Simulation summary

orthorhombic AgCs$_{2}$F$_{4}$ (space group Cmce)
functional: DFT (LDA)
heat of formation: -2.3 eV atom⁻¹

cubic Sn$_{3}$Ce (space group Pm$\bar{3}$m)
functional: DFT (PBE)
heat of formation: -0.5 eV atom⁻¹
measured: formation enthalpy = -234.4 kJ/mol (powder, direct calorimetry)

hexagonal InSc$_{3}$
functional: LAK
heat of formation: -0.3 eV atom⁻¹

tetragonal ThOTe (space group P4/nmm)
functional: HSE06+D3
heat of formation: -2.9 eV atom⁻¹

orthorhombic AgIO$_{3}$ (space group Pca2$_{1}$)
functional: DFT (LDA)
heat of formation: -0.5 eV atom⁻¹
measured: formation enthalpy = -42.02 kcal/mol (298 K)

tetragonal Ni$_{2}$LuB$_{2}$C (space group I4/mmm)
functional: revPBE+D3
heat of formation: -0.5 eV atom⁻¹

beta-K2SO4-type Ba$_{2}$SiO$_{4}$
functional: DFT (PBEsol)
heat of formation: -3.1 eV atom⁻¹
measured: formation enthalpy = -2287.8 kJ/mol, or -3.3874 eV/atom (298 K)

trigonal ZrSeS (space group P3m1)
functional: vdW-DF2
heat of formation: -1.5 eV atom⁻¹

CdCl2 (space group R-3m)
functional: r2SCAN+D3
heat of formation: -1.4 eV atom⁻¹
measured: formation enthalpy = -389 kJ/mol, or -1.34 eV/atom (C19, 298 K)

delafossite GaAgO$_{2}$ (space group R$\bar{3}$m)
functional: SCAN
heat of formation: -1.4 eV atom⁻¹

cubic Gd$_{2}$O$_{3}$ (space group Ia$\bar{3}$)
functional: r2SCAN0
heat of formation: -3.7 eV atom⁻¹
measured: formation enthalpy = -433.9 kcal/mol (body-centred cubic, 298.15 K)

B2 NiTi
functional: r2SCAN+rVV10
heat of formation: -0.3 eV atom⁻¹
measured: formation enthalpy = -0.345 eV/atom (CsCl type, 298 K)

orthorhombic VAgRb$_{2}$S$_{4}$ (space group Fddd)
functional: HSEsol
heat of formation: -1.1 eV atom⁻¹

V2C (space group Pbcn)
functional: hybrid DFT (HSE06)
heat of formation: -0.6 eV atom⁻¹
measured: V2C (phase not stated): formation enthalpy = -147.5 kJ/mol (298 K)

monoclinic SmPO$_{4}$ (space group P2$_{1}$/c)
functional: DFT (r2SCAN)
heat of formation: -3.3 eV atom⁻¹
measured: formation enthalpy = -1966 kJ/mol, or -3.396 eV/atom (monazite, powder, 298.15 K, high temperature drop solution calorimetry)

B20 OsSi
functional: DFT (r2SCAN)
heat of formation: -0.4 eV atom⁻¹
measured: formation enthalpy = -65.2 kJ/mol (298 K)